We ran DFT-r2SCAN on GdRbO2 (R-3m) and found that its average volume per atom is 20.4 Å3/atom. Experimentally, it has a volume of 17.79 Å³/atom (diffraction).
We ran BEEF-vdW on Se1 Ti2 (P6₃/mmc) and found that its density of states within about 0.2 eV of the Fermi energy is 0.686 states/eV per atom.
When Ba2MnZn2As2O2 (I4/mmm) (-1% biaxial strain in the (001) plane) is calculated with DFT-HSE06, the average volume per atom is 19.4 Å3/atom.
We ran DFT-PBEsol on Rh1 Ti2 (I4/mmm) and found that its incompressibility is 177 GPa.
When Au3 Se4 V1 (P4̄3m) is calculated with DFT-HSE06, the average volume per atom is 27.8 Å3/atom.
When Nb1 W2 (Cmcm) (+2.4% biaxial strain parallel to (100), zero out-of-plane strain) is calculated with DFT-r2SCAN, the density of states within about 0.2 eV of the Fermi energy is 0.451 states/eV per atom, the total energy per atom referenced to zero strain is 35.32 meV atom⁻¹ and the mean in-plane stress (negative in compression) is 13.42 GPa.
When ordered Mo₀.₅W₀.₅O₃ (Cmm2) is calculated with r2SCAN+rVV10, the E_f is -2.19 eV per atom.
When ordered MgLaAgSi₁.₅Ge₀.₅ (C2) is calculated with SevenNet-0 (machine-learned potential), the average volume per atom is 20.7 Å3/atom.
When As2 Ni1 Pd1 Zn2 (P4̄m2) (-0.75% [100] uniaxial strain) is calculated with HSE12s, the theoretical band gap is 0.00 eV.
We ran DFT-r2SCAN on Ca1 Ge2 In2 (P3̄m1) and found that its density of states within about 0.2 eV of the Fermi energy is 0.099 states/eV per atom, its directionally averaged bare plasma frequency is 1.702 eV, its basal-plane Drude plasma energy ħω_p is 1.913 eV, its intraband plasma frequency ωp (E ∥ c) is 1.174 eV, its ρ × λ (directional average) is 99.47 10⁻¹⁶ Ω m² and its bulk resistivity × MFP, basal plane is 82.57 10⁻¹⁶ Ω m².
We ran DFT-PBEsol on Ba3 Fe2 Pb1 S9 (P3̄m1) and found that its ρ_calc is 4.916 g/cc, its average distance from each atom to its closest neighbor is 2.496 Å, its unit-cell parameter a is 6.525 Å, its unit-cell parameter c is 9.340 Å and its average distance from the S site to its first coordination shell is 2.296 Å.
We ran DFT-PBEsol on Hf2TaIrO8 (Cmm2) and found that its theoretical band gap is 0.60 eV.
We ran WC on MgLu2HfO6 (R-3) and found that its electron effective mass is 0.44 m0.
When Cs1 F3 Sr1 (R3̄c) is calculated with GW (G0W0@PBEsol), the theoretical Eg^dir is 9.596 eV.
We ran HISS on LaCu2Ga3 (P6/mmm) (+1.6% biaxial strain in the (10-10) plane) and found that its theoretical band gap is 0.00 eV.
We ran WC on ordered Ga₀.₂₅Al₀.₇₅N (Amm2) (+2% [100] uniaxial strain) and found that its theoretical band gap is 3.19 eV. In experiments on Ga0.25Al0.75N (alloy, wurtzite, P63mc), the band gap is 5.25 eV (film, 300 K, deep-UV photoluminescence).
We ran DFT (LDA) on Au1 Pd5 (P4/mmm) and found that its average volume per atom is 14.5 Å3/atom.
When C3 Ge2 Zr1 (Imm2) is calculated with DFT-r2SCAN, the electron effective mass is 0.35 m0.
When L11 PdAg (R-3m) is calculated with BEEF-vdW, the density of states within about 0.4 eV of the Fermi energy is 0.528 states/eV per atom.
When Al2 Cd1 La1 Pt2 (P3̄m1) is calculated with DFT-HSE06, the incompressibility is 107 GPa.
When cubic AlAs (+1.5% biaxial strain parallel to (110), zero out-of-plane strain) is calculated with evGW0@r2SCAN, the theoretical Eg^dir is 2.974 eV. In experiments on unstrained AlAs (F-43m), the smallest direct gap is 3.13 eV (Γ point).
We ran PET-OMat-S (machine-learned potential) on Zr2Nb2CN3 (Cmmm) (remark: without LO-TO splitting) and found that its highest phonon wavenumber at q = 0 (without LO–TO splitting) is 639 1/cm.
When Na2 O3 Te1 (P321) is calculated with MACE-MPA-0 (machine-learned potential) (remark: without LO-TO splitting), the highest phonon wavenumber at q = 0 (without LO–TO splitting) is 722 1/cm.
We ran DFT-r2SCAN on SrAg2Te2 (P-3m1) and found that its ρ_calc is 6.294 g/cc, its average distance from each atom to its closest neighbor is 2.973 Å, its unit-cell parameter a is 4.696 Å, its unit-cell parameter c is 7.715 Å and its mean bond length between the Sr site and its 6 nearest neighbours is 3.322 Å.